First-principles data

PET-OMAD-S (machine-learned potential) gives In7AsSb6 (I-4m2) a mean atomic volume of 33.7 A^3/atom. DFT-r2SCAN predicts that Cu₂HgGeSe₂Te₂ (C2, No. 5) has a mean atomic volume of 25.9 A^3/atom. EAM (force field) predicts that CuPdAu₇ (P3̄1m, No. 162) has a mean atomic volume of 16.2 A^3/atom. DFT-PBEsol gives 9R perovskite barium metasilicate (biaxial ε∥ = -0.75%, (0001) plane) a mean atomic volume of 11.5 A^3/atom. DFT-PBEsol predicts that Ti₂MoGe₂Si₄ (C222, No. 21) has a mean atomic volume of 14.1 A^3/atom. PET-OMat-S (machine-learned potential) gives Au₃TaSe₄ (Imm2, No. 44) (remark: doubtful: it relaxed to a cell whose proportions differ from the given one's by over 8%) a mean atomic volume of 36.3 A^3/atom. DFT-PBEsol predicts that Au₇AgCuSn₃ (Imm2, No. 44) has a mean atomic volume of 18.0 A^3/atom. r2SCAN+rVV10 predicts that Nb₆FeBi₂ (P6̄2m, No. 189) has a mean atomic volume of 19.0 A^3/atom. DFT-PBEsol predicts that Mn₃Ru₃Pt₂Ni₂ (P4mm, No. 99) (remark: not the ground state) has a mean atomic volume of 12.8 A^3/atom. PBEsol+U predicts that AuVF₆ (R3̄, No. 148) (under uniaxial strain of +2% in the [0001] direction) has a mean atomic volume of 13.1 A^3/atom. When TiTe (P63/mmc) is measured, the volume is 20.34 Å³/atom (diffraction). SCAN predicts that TiTe (P-6m2) has a mean atomic volume of 20.8 A^3/atom. PET-OMat-S (machine-learned potential) predicts that Ti₂Ru₄Ni₂Al₃Si (I4mm, No. 107) (biaxial ε∥ = -3%, (001) plane) has a mean atomic volume of 12.9 A^3/atom. AM05 gives SnSi5 (P-3m1) a mean atomic volume of 21.9 A^3/atom. SevenNet-l3i5 (machine-learned potential) predicts that Ru₄NiGe₅ (C2/m, No. 12) has a mean atomic volume of 13.8 A^3/atom. PET-OMat-S (machine-learned potential) gives Ti4Mo3 (I4/mmm) a mean atomic volume of 16.4 A^3/atom. DFT-PBEsol gives Ru₂NiSnSi₂ (P4/mmm, No. 123) a mean atomic volume of 13.4 A^3/atom.